Calculated properties

Task: estimate the PET-OMat-S (machine-learned potential) result for MnNiTe₂ [R3̄m, no. 166].
Answer: E_form -0.03 eV atom⁻¹

Q: What does SCAN give for NaGaSeTe [P4mm, no. 99] (remark: doubtful: it includes the strain energy of another functional's geometry)?
A: The E_form is -0.36 eV atom⁻¹.

Task: estimate the DFT (LDA) result for cubic CdS [F4̄3m, no. 216].
Answer: E_form -0.67 eV atom⁻¹
Experiment gives it a formation enthalpy of -148 kJ/mol (give or take 0.022, at 298 K, by oxide melt solution calorimetry).

Q: What does DFT-PBE give for SmCoNi₃C [P6/mmm, no. 191]?
A: The E_form is -0.14 eV atom⁻¹.

Task: estimate the PBE+U result for Ca₂MgCr₂O₇ [Cmc2₁, no. 36].
Answer: E_form -2.62 eV atom⁻¹

Q: What does DFT-PBE give for AuVMoC₂ [Pnnm, no. 58]?
A: The E_form is 0.42 eV atom⁻¹.

Q: What does PET-OMAD-S (machine-learned potential) give for Sc₃AlN₄ [P6̄m2, no. 187]?
A: The E_form is -1.74 eV atom⁻¹.

Task: estimate the DFT (LDA) result for Ni3Pd3Sn2 [Pm].
Answer: E_form -0.32 eV atom⁻¹

Task: estimate the DFT-r2SCAN result for GaAl₄As₅ [Imm2, no. 44] (remark: doubtful: it includes the strain energy of another functional's geometry).
Answer: E_form -0.59 eV atom⁻¹

Task: estimate the SevenNet-l3i5 (machine-learned potential) result for ZrSi2Ge3 [I-4m2].
Answer: E_form 0.15 eV atom⁻¹

Q: What does revTPSS give for ilmenite TiFeO₃ [R3̄, no. 148] (remark: doubtful: it includes the strain energy of another functional's geometry)?
A: The E_form is -2.21 eV atom⁻¹.
Experimentally, it has a formation enthalpy of -1232 kJ/mol, or -2.5538 eV/atom (ilmenite, 298 K).

Q: What does SevenNet-l3i5 (machine-learned potential) give for PbSi7C8 [P3m1]?
A: The E_form is 0.05 eV atom⁻¹.